Simulation summary

GaZn2Cu3 in P2/c; r2SCAN; shear modulus: 48 GPa; Young modulus: 128 GPa
V7Nb2Ta2Ge in P-3m1; r2SCAN; bulk modulus K: 197 GPa
Sc3TlTe5 in C2/m; HSE06; atomic volume: 32.8 A^3/atom
zircon-type CrTbO4; r2SCAN+rVV10; atomic volume: 13.2 A^3/atom [experiment: volume = 13.48 Å³/atom (diffraction)]
AgBaNa in Cmcm; r2SCAN; ρph(300 K) along the best-conducting direction (r2SCAN, SOC-corrected where applicable): 32.06 μΩ·cm
CdBiO2Br in Pnma; HSE06+D3; calculated minimum direct energy gap: 3.51 eV; crystal density: 7.64 g/cm^3; energy relative to competing phases: 45 meV atom⁻¹
Sn2Be3P4Se in P1; r2SCAN; total magnetic moment per atom: 0.00 Bohr magnetons per atom
BaSr3In8Ge15 in R3, temperature: 300; r2SCAN; κL,c(300 K) from DFT (r2SCAN) + phonon BTE: 0.30 W/m-K